PET-OMAD-S (machine-learned potential) gives SrAl₂Si₂ (P3̄m1, no. 164) (6 GPa) a volume of 20.3 Å³/atom. r2SCAN predicts that akimotoite (magnesium metasilicate) (R3̄, no. 148) has a volume of 8.7 Å³/atom. Measurements on MgSiO3 (R-3) find a volume of 8.75 Å³/atom (diffraction). PET-OMat-S (machine-learned potential) predicts that RuMo₃Si₈ (Cmmm, no. 65) has a volume of 15.3 Å³/atom. LDA predicts that TaMoS₄ (Cm, no. 8) (-0.75% isotropic strain within the (100) plane) has a volume of 16.9 Å³/atom. PET-MAD-S 1.6 (machine-learned potential) gives CuSn₂ (Cmmm, no. 65) a volume of 22.4 Å³/atom. TPSS gives beta-LiAl (Fd-3m) a volume of 15.7 Å³/atom. EAM (force field) gives Ti₄Co₅Ni (P4/mmm, no. 123) (remark: doubtful: it relaxed to a cell whose proportions differ from the given one's by over 8%) a volume of 13.5 Å³/atom. PET-OMAD-S (machine-learned potential) predicts that SiSn (Pm3̄m, no. 221) has a volume of 20.5 Å³/atom.